Simulation summary

r2SCAN run on orthorhombic LaNi4Si (space group Cmmm) finished: lattice constant a = 5.209 Å, lattice constant b = 8.222 Å, lattice constant c = 3.958 Å
r2SCAN run on tetragonal Cs3H2F (space group I4/mmm), S_F defect, substitution level 1/5 finished: lattice constant a = 4.481 Å, lattice constant c = 18.77 Å, mean distance from the doped site to its 6 nearest neighbours = 3.373 Å, change in volume per atom = 4.428 %
PBEsol run on tetragonal MnAuZn2 (space group I-4m2) finished: lattice constant a = 4.008 Å, lattice constant c = 7.180 Å
r2SCAN run on tetragonal Ag2ZnGeTe4 (space group I-4), Ga_Ge defect, substitution level 1/4 finished: lattice constant a = 6.318 Å, lattice constant c = 12.20 Å, mean distance from the doped site to its 4 nearest neighbours = 2.630 Å, change in volume per atom = -0.351 %
r2SCAN run on hexagonal NbAu2 (space group P6/mmm), Sb_Nb defect, 16.7% Sb substitution finished: lattice constant a = 4.705 Å, lattice constant c = 2.772 Å, mean distance from the doped site to its 14 nearest neighbours = 3.050 Å, change in volume per atom = 2.816 %
r2SCAN run on A15 triniobium aluminide finished: lattice constant a = 5.183 Å, density = 7.290 g/cm³, mean distance to the nearest neighbour = 2.668 Å, mean distance from Al to its 12 nearest neighbours = 2.898 Å [measured: a = 5.182 Å (polycrystal, X-ray diffraction), density 7.29 g/cm³]
r2SCAN run on rhombohedral CaAuAl4Ge2 (space group R-3m) finished: lattice constant a = 4.183 Å, lattice constant c = 32.10 Å
r2SCAN run on InGaSTe, Sn_Ga defect in a sheet, substitution level 1/9 finished: lattice constant a = 3.981 Å, height between the outermost atoms = 5.254 Å, mean distance from the doped site to its 4 nearest neighbours = 2.854 Å, change in area per atom = 0.670 %
r2SCAN run on RuB (space group P-6m2), Bi substituting for Ru, 1 in 18 finished: lattice constant a = 2.924 Å, lattice constant c = 2.818 Å, mean distance from the doped site to its 6 nearest neighbours = 2.471 Å, change in volume per atom = 3.811 %
r2SCAN run on hexagonal Hf6PdIn2 (space group P-62m), Sn_In defect, substitution level 1/6 finished: lattice constant a = 8.070 Å, lattice constant c = 3.400 Å, mean distance from the doped site to its 11 nearest neighbours = 3.089 Å, change in volume per atom = -0.124 %
r2SCAN run on Ca3Pd4Al4 (space group I-42m), Pt substituting for Pd, 1 in 12 finished: lattice constant a = 7.714 Å, lattice constant c = 7.713 Å, mean distance from the doped site to its 4 nearest neighbours = 2.502 Å, change in volume per atom = -0.084 %
r2SCAN run on CaMgZn2Al (space group I-4m2) finished: lattice constant a = 4.259 Å, lattice constant c = 11.35 Å, density = 3.585 g/cm³, mean distance to the nearest neighbour = 2.699 Å, shortest distance between two atoms = 2.451 Å
r2SCAN run on Nb4Rh5As5 (space group I-4), S substituting for As (8-fold site), 1 in 15 finished: lattice constant a = 9.303 Å, lattice constant c = 5.951 Å, mean distance from the doped site to its 8 nearest neighbours = 2.755 Å, change in volume per atom = -0.306 %
PBEsol run on monoclinic Ru2Co3Ni2 (space group Cm) finished: lattice constant a = 7.935 Å, lattice constant b = 3.551 Å, lattice constant c = 5.615 Å, density = 10.53 g/cm³, mean distance to the nearest neighbour = 2.471 Å, β of the conventional cell = 98.16 °
r2SCAN run on Ti2TaAl9 (space group P-1), Zn substituting for Al (site 3 of 4), 1 in 18 finished: lattice constant a = 5.064 Å, lattice constant b = 5.408 Å, lattice constant c = 7.403 Å, mean distance from the doped site to its 12 nearest neighbours = 2.811 Å, change in volume per atom = -0.037 %
PBEsol run on UPbO4 (space group Pbcm), Ga substituting for Pb, 1 in 4 finished: lattice constant a = 5.582 Å, lattice constant b = 7.927 Å, lattice constant c = 8.250 Å, mean distance from the doped site to its 3 nearest neighbours = 1.788 Å, change in volume per atom = 1.089 %
r2SCAN run on tetragonal Pd3NiS4 (space group P4_2/m) finished: lattice constant a = 6.398 Å, lattice constant c = 6.544 Å
r2SCAN run on tetragonal YAlGe (space group I4/mmm), Zn_Al defect, substitution level 1/10 finished: lattice constant a = 4.105 Å, lattice constant c = 14.42 Å, mean distance from the doped site to its 12 nearest neighbours = 2.936 Å, change in volume per atom = -0.200 %
r2SCAN run on CsCu4S3 (space group P4/mmm), Co substituting for Cu, 1 in 16 finished: lattice constant a = 3.939 Å, lattice constant c = 9.752 Å, mean distance from the doped site to its 4 nearest neighbours = 2.311 Å, change in volume per atom = 0.184 %
r2SCAN run on Sr2SnO4 (space group Pbam) finished: lattice constant a = 6.089 Å, lattice constant b = 10.10 Å, lattice constant c = 3.372 Å
r2SCAN run on monoclinic InAl5Sb6 (space group Pm) finished: lattice constant a = 7.649 Å, lattice constant b = 4.415 Å, lattice constant c = 10.81 Å
r2SCAN run on monoclinic Pd5Zn6 (space group C2/m), Ag_Pd defect (site 3 of 3), substitution level 1/15 finished: lattice constant a = 7.273 Å, lattice constant b = 12.82 Å, lattice constant c = 4.305 Å, mean distance from the doped site to its 14 nearest neighbours = 2.811 Å, change in volume per atom = 0.423 %
HSE06 run on orthorhombic InAl2NP2 (space group Imm2) finished: lattice constant a = 3.764 Å, lattice constant b = 11.05 Å, lattice constant c = 5.254 Å, density = 3.719 g/cm³, mean distance to the nearest neighbour = 2.096 Å, shortest distance between two atoms = 1.874 Å
PBEsol run on tetragonal Ti3TaCo8 (space group P-4m2), Mo_Ti defect (next to 12 Co, 2 Ta and 2 Ti), substitution level 1/6 finished: lattice constant a = 4.650 Å, lattice constant c = 6.577 Å, mean distance from the doped site to its 16 nearest neighbours = 2.747 Å, change in volume per atom = 0.043 %
r2SCAN run on hexagonal Y3CuGeSe7 (space group P6_3) finished: lattice constant a = 10.27 Å, lattice constant c = 6.177 Å [measured: a = 10.237, c = 6.057 Å (hexagonal)]
r2SCAN run on hexagonal ZrTa2NbN4 (space group P-6m2) finished: lattice constant a = 3.002 Å, lattice constant c = 11.19 Å, density = 11.45 g/cm³, mean distance to the nearest neighbour = 2.208 Å, shortest distance between two atoms = 2.178 Å
r2SCAN run on tetragonal Ca2Ag5Zn2 (space group P4/mmm), Ga_Zn defect, substitution level 1/8 finished: lattice constant a = 4.357 Å, lattice constant c = 9.574 Å, mean distance from the doped site to its 5 nearest neighbours = 2.584 Å, change in volume per atom = 0.197 %
r2SCAN run on rhombohedral RhCu5 (space group R32) finished: lattice constant a = 4.434 Å, lattice constant c = 12.65 Å
r2SCAN run on trigonal LuRhSn (space group P31m), Ag_Rh defect (next to 6 Lu and 3 Sn), substitution level 1/9 finished: lattice constant a = 7.619 Å, lattice constant c = 3.615 Å, mean distance from the doped site to its 9 nearest neighbours = 2.983 Å, change in volume per atom = 0.905 %
PBEsol run on cubic Fe3Sn (space group Fm-3m) finished: lattice constant a = 5.928 Å
r2SCAN run on trigonal ordered Sn1.5Si5.5C (space group P3m1), P_Si defect (site 10 of 11), 2.27% P substitution (remark: doubtful: the cells may differ in a second way, such as a distortion that only some of them made, so their differences needn't come from the stated change) finished: lattice constant a = 3.819 Å, lattice constant c = 25.35 Å, change in volume per atom = 0.310 %
r2SCAN run on monoclinic Sc4Sb2AsTe (space group P2/m), Bi_As defect, substitution level 1/4 finished: lattice constant a = 7.122 Å, lattice constant b = 4.106 Å, lattice constant c = 7.125 Å, mean distance from the doped site to its 6 nearest neighbours = 2.978 Å, change in volume per atom = 1.747 %